Simulation summary

* Al2NP in P3m1, -2.4% biaxial strain in the (0001) plane: PBEsol (remark: doubtful: the k-mesh, or the interpolation on it, may be too coarse; without LO-TO splitting) highest Γ-point phonon frequency 647 1/cm
* TaSbO$_5$ in I4mm, no. 107: SevenNet-l3i5+D3(BJ) (machine-learned potential) (remark: without LO-TO splitting) highest Γ-point phonon frequency 998 1/cm
* ordered Sc$_{0.6}$In$_{0.4}$N in I4/mmm, no. 139, ε$_{biax}$ = +1.5% in the (001) plane, all other strains zero: r2SCAN+D3(BJ) (remark: without LO-TO splitting) highest Γ-point phonon frequency 641 1/cm
* Hf$_2$WSiO$_8$ in P2, no. 3: CHGNet 0.3.0 (machine-learned potential) (remark: without LO-TO splitting) highest Γ-point phonon frequency 726 1/cm
* CsCl-type CsBr in Pm$\bar{3}$m, no. 221: PBEsol (remark: without LO-TO splitting) highest Γ-point phonon frequency 69 1/cm; vs experimental value: highest zone-centre phonon = 76.39 cm⁻¹ (measured phonon dispersion)
* ordered Ge$_{0.375}$Si$_{0.625}$ in Amm2, no. 38, ε$_{biax}$ = +3% in the (001) plane: PBEsol (remark: without LO-TO splitting) highest Γ-point phonon frequency 456 1/cm
* Ge2Bi2Te5 in Cm: optB88-vdW (remark: without LO-TO splitting) highest Γ-point phonon frequency 158 1/cm
* Zn$_2$MgCd$_3$O$_6$ in P31m, no. 157, under uniaxial strain of -0.5% in the [11$\bar{2}$0] direction: r2SCAN (remark: without LO-TO splitting) highest Γ-point phonon frequency 559 1/cm
* wurtzite CdSe, under uniaxial strain of +1.5% in the [11$\bar{2}$0] direction: MACE-MPA-0+D3(BJ) (machine-learned potential) (remark: without LO-TO splitting) highest Γ-point phonon frequency 174 1/cm
* Pt$_3$Pd$_3$GeSi$_2$ in P$\bar{6}$, no. 174: MACE-MPA-0 (machine-learned potential) (remark: without LO-TO splitting) highest Γ-point phonon frequency 335 1/cm
* Nb$_2$CSi in R$\bar{3}$m, no. 166: PET-OMAD-S (machine-learned potential) (remark: without LO-TO splitting) highest Γ-point phonon frequency 644 1/cm
* ordered Cd$_{0.5}$Zn$_{0.5}$Te in P$\bar{4}$m2, no. 115: PET-OMat-S (machine-learned potential) (remark: without LO-TO splitting) highest Γ-point phonon frequency 163 1/cm
* Al$_2$CoCu in P4/mmm, no. 123: revPBE (remark: without LO-TO splitting) highest Γ-point phonon frequency 348 1/cm
* ordered Hf$_{0.5}$Ti$_{0.5}$O$_2$ in Pmc2$_1$, no. 26, ε$_{biax}$ = +0.75% in the (100) plane: PBEsol (remark: without LO-TO splitting) highest Γ-point phonon frequency 963 1/cm
* rock-salt BaSe in Fm-3m: r2SCAN (remark: without LO-TO splitting) highest Γ-point phonon frequency 108 1/cm; vs experimental value: highest zone-centre phonon = 100 cm⁻¹ (infrared reflection TO mode)
* Al4PAs3 in Amm2, +5.4% shear strain between [001] and [010]: PBE (remark: without LO-TO splitting) highest Γ-point phonon frequency 402 1/cm